We ran PBE on SiGe (P63/mmc) and found that its density of states within about 0.2 eV of the Fermi energy is 0.367 states/eV per atom, its isotropic shear modulus μ (Hill approximation) is 26.77 GPa, its Young's modulus E in the Hill approximation is 71.41 GPa and its ΔE (vs. R-3m phase) is 331.3 meV/atom.
When Hg2SSe (P3m1) is calculated with rSCAN, the theoretical bandgap energy is 0.00 eV.
We ran PBE+D3(BJ) on vanadyl arsenate (P-1) (under biaxial strain of +2% in the (001) plane) and found that its strain energy per atom is 4.435 meV/atom and its mean in-plane stress (negative in compression) is 2.536 GPa.
When cubic SrTiO3 (Pm-3m) (-2.4% uniaxial strain along [110]) is calculated with PBEsol, the density is 5.215 g cm⁻³, the average nearest-neighbour interatomic distance is 2.088 Å, the smallest first-neighbour distance of strontium is 2.689 Å, the maximum first-shell bond length around strontium is 2.773 Å and the mean transverse strain ε_trans is 0.612 %. In the lab, unstrained SrTiO3 (tausonite, cubic perovskite, Pm-3m) shows a density of 5.12 g/cm³.
We ran TPSS on ZrTiH4 (C2/m) (under biaxial strain of -3% in the (001) plane) and found that its density of states at the Fermi level is 0.301 states/eV per atom.
We ran LDA on CaAgAs (P63/mmc) and found that its elastic tensor component C44 is 31.69 GPa, its ν_VRH is 0.274, its longitudinal acoustic velocity (polycrystalline average) is 4.432 km/s, its vt (polycrystal) is 2.474 km/s and its elastic Debye temperature θD is 297.9 K. As measured, CaAgAs (P-62m) has a Debye temperature of 278 K (single crystal, calorimetric, low-temperature Cp/T fit with T^3 and T^5 terms).
We ran r²SCAN on V5B2Si (I4/mcm) and found that its density of states within about 0.4 eV of the Fermi energy is 0.429 states/eV per atom.
When LiBiCl6 (R-3) is calculated with AM05, the formation enthalpy is -0.93 eV per atom.
When Sb2Se2Te (R-3m) (under biaxial strain of +2% in the (0001) plane) is calculated with PBE+D2 (remark: doubtful: the gap is so narrow that the bands may be crossed or inverted), the theoretical bandgap energy is 0.08 eV.
When Li2In2Sn2Sb3As (Fmm2) is calculated with PBE, the density is 5.121 g cm⁻³, the average nearest-neighbour interatomic distance is 2.761 Å, the a-axis length is 8.867 Å, the lattice parameter b is 11.22 Å, the c lattice constant is 12.01 Å and the average distance from the In site to its 6 nearest neighbors is 2.982 Å.
We ran PBEsol on RuPdNi2Ge4 (Pm) (under biaxial strain of -0.75% in the (001) plane) and found that its a-axis length is 5.635 Å, its lattice parameter b is 3.197 Å, its c lattice constant is 6.261 Å, its density is 9.059 g cm⁻³, its average nearest-neighbour interatomic distance is 2.396 Å and its smallest first-neighbour distance of nickel is 2.397 Å.
When cubic silver(I) oxide (Pn-3m) is calculated with PBEsol, the a-axis length is 4.715 Å, the density is 7.342 g cm⁻³ and the average nearest-neighbour interatomic distance is 2.042 Å. As measured, it has a = 4.74 Å (C3 (cuprite type), diffraction) and a density of 7.14 g/cm³ (298 K).
When NaLiTaNbO6 (R3) (+1.2% biaxial strain in the (0001) plane) is calculated with HSE06@PBE, the theoretical bandgap energy is 5.04 eV.
We ran PBE on TaNbN2 (Imm2) and found that its average volume per atom is 10.9 Å3/atom.
We ran PBEsol on Rb2GeSe3 (C2/m) (-0.8% uniaxial strain along [001]) and found that its a-axis length is 13.85 Å, its lattice parameter b is 7.075 Å, its c lattice constant is 9.906 Å, its density is 3.968 g cm⁻³, its average nearest-neighbour interatomic distance is 2.692 Å and its smallest first-neighbour distance of selenium is 2.309 Å. When Rb2GeSe3 (C2/m) is measured, a = 13.885, b = 7.133, c = 9.984 Å (X-ray diffraction, on the paper's own axes).
When CdHgAsF (P-6m2) is calculated with LDA, the density of states within about 0.2 eV of the Fermi energy is 0.166 states/eV per atom and the Fermi-surface average of vF is 6.231 10⁵ m/s.
We ran PBE on MgSn2ZnO4 (Pmmm) (on the lattice of MgCd2ZnO4) and found that its density of states within about 0.2 eV of the Fermi energy is 0.283 states/eV per atom.
We ran PET-OMat-S (machine-learned potential) on MoCrSb4 (P2/m) (-1.5% biaxial strain in the (001) plane) and found that its average volume per atom is 22.9 Å3/atom.
When Sr2HfTiO6 (Pmm2) (uniaxial ε_[100] = +2.25%, ε⊥ = 0) is calculated with PBEsol, the uniaxial tensile stress (negative in compression) is 6.789 GPa.
When BeHg3O4 (I-42m) is calculated with PET-OMat-S (machine-learned potential), the minimum optical phonon frequency ω_min at the Γ point (imaginary modes negative) is 30.74 cm-1.
When Co2NiSi6 (P-3m1) (-3.6% (0001) biaxial strain, out-of-plane dimension fixed) is calculated with LDA, the density of states within about 0.2 eV of the Fermi energy is 0.229 states/eV per atom.
We ran PBE on Al3BSb2As2 (Pmm2) (remark: doubtful: it includes the strain energy of another functional's geometry) and found that its formation enthalpy is -0.03 eV per atom.
We ran Stillinger-Weber (force field) on Cd3Zn4S4Se3 (R3m) and found that its minimum optical phonon frequency ω_min at the Γ point (imaginary modes negative) is 35.41 cm-1.
When cubic strontium fluoride (Fm-3m) is calculated with PBE, the εs is 7.6. In experiments on it, the static permittivity is 6.6.
We ran PET-OMat-S (machine-learned potential) on PtCoNi2Si8 (P4mm) and found that its minimum optical phonon frequency ω_min at the Γ point (imaginary modes negative) is 73.58 cm-1.
We ran PET-OMAD-S (machine-learned potential) on LaAgO2 (R-3m) and found that its average volume per atom is 18.9 Å3/atom.
We ran PBE on LiAgSn (P63/mmc) and found that its formation enthalpy is -0.24 eV per atom.
When rutile tin dioxide (under biaxial strain of -1.5% in the (001) plane) is calculated with PW91, the minimum optical phonon frequency ω_min at the Γ point (imaginary modes negative) is 68.66 cm-1.
We ran PBE on NbRu (Cmmm) (remark: doubtful: it includes the strain energy of another functional's geometry) and found that its energy relative to the CsCl-type phase is 93.22 meV/atom.
We ran PBEsol on AsNbO4 (Pna21) (+2.4% [001] uniaxial strain) and found that its harmonic mean of the directional hole effective masses is 4.488 m_e, its strain energy per atom is 3.304 meV/atom and its uniaxial tensile stress (negative in compression) is 3.456 GPa.
We ran r2SCAN+rVV10 on a two-dimensional crystal of zirconium diselenide and found that its E_vac − E_VBM is 5.86 eV.
When AgCuIn (I4mm) (-0.5% [001] uniaxial strain) is calculated with r²SCAN, the average volume per atom is 16.8 Å3/atom.